formula & space group & case & theory & remark & result & expt. \\
\hline
tetragonal In$_{2}$AsP & P$\bar{4}$m2, No. 115 & - & WC & without LO-TO splitting & highest zone-center phonon 299 cm⁻¹ & - \\
hexagonal CsMgCl$_{3}$ & - & - & GGA-PBE & - & density 2.908 g/cm³; mean distance to the nearest neighbour 2.761 Å; lattice constant a 7.450 Å; lattice constant c 6.261 Å; mean distance from the Mg site to its 6 nearest neighbours 2.519 Å & density 3.09 g/cm³ (hexagonal, CsNiCl3 type, single crystal, X-ray density), a = 7.269, c = 6.187 Å \\
orthorhombic IrCo$_{3}$Si$_{8}$ & Cmmm, No. 65 & - & GGA-PBE & doubtful: it includes the strain energy of another functional's geometry & formation energy -0.44 eV per atom & - \\
trigonal Hg$_{2}$SSe & P3m1, No. 156 & (0001) in-plane biaxial strain of -1% & WC & - & lowest optical phonon at the zone centre (negative if imaginary) 21.52 cm⁻¹ & - \\